At the GGA-PBEsol level, Ir3Co5 [Cmm2, no. 35] shows a total magnetic moment per atom of 0.86 μB/atom.

At the EAM (force field) level, WMo6 [Fmmm, no. 69] shows an atomic volume of 15.7 Å^3/atom.

According to LDA, HgZnPI [Pmm2, no. 25] (+2% biaxial strain in the (001) plane) has a directional harmonic mean hole mass ⟨1/m_h*⟩⁻¹ of 0.388 m0, an E_strain of 5.252 meV/atom and a mean in-plane normal stress in the tension-positive convention of 1.526 GPa.

According to LDA, 1T-PtSe2 [P-3m1] (remark: without LO-TO splitting) has a highest phonon wavenumber at q = 0 (without LO–TO splitting) of 220 cm^-1.

At the GGA-PBEsol level, Cd6S5Te [P3m1] shows an atomic volume of 26.2 Å^3/atom.

According to vdW-DF-cx, Pb8S7Se [P2/m] has an atomic volume of 26.8 Å^3/atom.

At the r²SCAN level, beta-tin elemental silicon (+2.4% uniaxial strain along [110]) shows a lowest optical-branch frequency at the BZ center (negative for an imaginary mode) of 119.5 cm^-1.

According to GGA-PBEsol, ordered ZnSe0.5Te0.5 [Pmc21, no. 26] (Pm order with 67% unlike pairs) has an atomic volume of 25.1 Å^3/atom.

At the rigid-ion Morse (force field) level, geikielite (magnesium metatitanate) [R-3, no. 148] (at 6 GPa) shows an atomic volume of 10.2 Å^3/atom. Experimentally, MgTiO3 (R-3) at ambient pressure has a volume of 10.26 Å³/atom (diffraction).

According to GGA-PBE, Sr3Co4Ga4 [I-43m, no. 217] has an atomic volume of 19.7 Å^3/atom.

At the PBEsol+D3(BJ) level, AgAlSSe [Cc] (+0.75% biaxial strain in the (010) plane) shows a directional harmonic mean hole mass ⟨1/m_h*⟩⁻¹ of 0.497 m0.

According to GGA-PBEsol, ZrSnGe2O8 [Cmmm] has a compression modulus of 214 GPa.